Computed values

In$_3$GaSe$_3$S, freestanding sheet, strained -1.2% along both in-plane axes | DFT (LDA) | mean distance to the nearest neighbour 2.489 Å | height between the outermost atoms 5.249 Å | longest distance from S to its first shell of neighbours 2.511 Å
cubic TaNbCr$_4$ (No. 216), (001) biaxial strain, ε = -1% | DFT (PBEsol) | density 9.998 g/cm³ | mean distance to the nearest neighbour 2.541 Å | shortest distance from Nb to its first shell of neighbours 2.821 Å | longest distance from Nb to its first shell of neighbours 2.962 Å | strain normal to the (001) plane 1.212 %
cubic Co$_2$SiO$_4$ (cobalt orthosilicate) (No. 227) | PET-OMat-S (machine-learned potential) | volume 9.8 Å³/atom; vs lab value: Co2SiO4 (Pnma): volume = 10.51 Å³/atom (2 K, diffraction)
orthorhombic IrCo$_2$ (No. 71), (010) biaxial strain, ε = +1.5% | PET-OMat-S (machine-learned potential) | energy relative to the unstrained cell 4.148 meV/atom | mean in-plane stress, positive in tension 3.640 GPa
monoclinic WReSe$_4$ (No. 11), at 2 GPa | PBE+D3(BJ) | volume 19.5 Å³/atom
monoclinic Cd$_6$S$_5$Se (No. 8) | GLLB-SC | computed band gap 2.18 eV
cubic SnZn$_3$Hf$_4$O$_{12}$ (No. 204), +2.4% [110] uniaxial strain, lateral dimensions fixed | PET-OMat-S (machine-learned potential) | energy relative to the unstrained cell 6.120 meV/atom | uniaxial stress, positive in tension 6.557 GPa
tetragonal Lu$_2$BiAlO$_6$ (No. 87) | DFT (PBEsol) | energy of formation -2.47 eV/atom
monoclinic GaSe (gallium selenide) (No. 12) | SevenNet-0+D3(BJ) (machine-learned potential) | lowest optical phonon at the zone centre (negative if imaginary) 71.72 cm⁻¹
tetragonal Sr$_3$VO$_5$ (No. 140) | PBE+U | lattice constant a 6.977 Å | lattice constant c 11.48 Å
trigonal ZrNb$_4$TaN$_6$ (No. 156) | r²SCAN+rVV10 | computed band gap 0.00 eV
orthorhombic ZrMoO$_5$ (No. 31) | DFT (PBE) | hole mass (harmonic mean over directions) 3.468 m_e | highest zone-centre vibration of the computed cell 937.3 cm⁻¹
monoclinic Ag$_2$CuSn (No. 6), (001) biaxial strain, ε = -1.2% | DFT (PBEsol) | longest distance from Cu to its first shell of neighbours 3.101 Å | strain normal to the (001) plane 1.818 %
orthorhombic TiSi (titanium monosilicide) (No. 65), (100) biaxial strain, ε = +1.2% | DFT (PBE) | computed band gap 0.00 eV; vs lab value: unstrained TiSi (Pnma): band gap = 0 eV (metallic, no gap)
tetragonal Zn$_4$SeTe$_3$ (No. 115) | PET-OMAD-S (machine-learned potential) | energy of formation -0.46 eV/atom
monoclinic Ba$_3$SrO$_2$I$_4$ (No. 8), -3.6% uniaxial strain parallel to [010] | DFT (PBE) | energy relative to the unstrained cell 6.102 meV/atom | uniaxial stress, positive in tension -1.378 GPa